Simulation summary

| Crystal | Symmetry | Case | Theory | Remark | Calculated lowest direct bandgap [eV] | experiment |
|---|---|---|---|---|---|---|
| ordered Ga0.5Al0.5As | Cm | (010) facet, d_slab = 8.0 Å | HSE06@PBE | - | 2.419 | - |
| MoSi6W2 | C222 | - | HSE06 | - | 1.016 | - |
| GeHfO4 | P63mc | (10-10) surface, 5.2 Å film | HSE06@PBE | - | 2.941 | - |
| FNSrZn | P4/nmm | (100) facet, d_slab = 3.7 Å | HSE06@PBE | - | 1.995 | - |
| LiNbO3-type ZnGeO3 | R3c | (11-20) surface, 10.1 Å film | PBEsol+D3 | - | 1.098 | - |
| magnesium silicon phosphide | Pna21 | - | GLLB-SC | - | 3.267 | MgSiP2 (chalcopyrite, I-42d): band gap 2.03 eV (298 K, pseudodirect, E perpendicular to c, photoconductivity) |
| AlIn2N5Sc2 | Imm2 | - | AM05 | - | 1.398 | - |
| PtSiZr | F-43m | (110) facet, d_slab = 10.8 Å | HSE06@PBE | doubtful: the step to a band edge, which was taken from another method's bands, may not hold here | 0.544 | - |
| MoSSe | Cm | - | PBE+D3(BJ) | - | 1.327 | - |
| BiSbSe3 | C2/m | nanosheet, number of layers: 2 | HSE06 | - | 0.926 | - |
| rock-salt RbBr | Fm-3m | - | HSE06 | - | 5.494 | band gap 7.7 eV (single crystal) |
| CuInSSe | P3m1 | (11-20) facet, d_slab = 6.0 Å | PBE | - | 0.767 | bulk CuInSSe (alloy, I-42d): band gap 1.2 eV |
| wurtzite magnesium oxide | P63mc | - | HSE06@PBE | - | 5.069 | MgO (magnesia, Fm-3m): band gap 7.8 eV |
| HILi2O | Pnma | - | HSE06@PBE | - | 5.470 | - |
| KSn2AsBr2 | P-6m2 | (11-20) surface, 8.3 Å film | PBEsol | - | 0.590 | - |
| GeSi4Sn | Imm2 | (010) facet, slab thickness 6.1 Å, H-passivated | HSE06 | - | 1.804 | - |
| 14H-cadmium iodide | - | - | HSE06@PBE | - | 3.261 | CdI2 (P63mc): smallest direct gap 3.8 eV (at an unstated temperature, by optical reflectivity, on a single crystal) |
| CaClF | P63/mmc | (11-20) facet, d_slab = 7.9 Å | HSE06@PBE | - | 6.901 | - |
| SnCO4 | I-4 | (100) surface, 7.3 Å film | HSE06@PBE | - | 4.277 | - |
| Ge2SnTe3 | Cm | (010) facet, d_slab = 4.3 Å | TPSS | - | 0.746 | - |
| wurtzite aluminum arsenide | P63mc | - | HSE06 | - | 2.625 | AlAs (cubic, F-43m): smallest direct gap 2.95 eV |
| chalcopyrite magnesium silicon arsenide | I-42d | (110) facet, d_slab = 4.2 Å | HSEsol | - | 1.916 | bulk MgSiAs2 (I-42d): band gap 1.83 eV |
| silver selenide | Cmcm | - | HSE06@PBE | - | 1.288 | Ag2Se (P212121): band gap 0.08 eV (293 K) |
| niningerite (magnesium sulfide) | - | (001) facet, d_slab = 7.8 Å | LDA | - | 3.067 | - |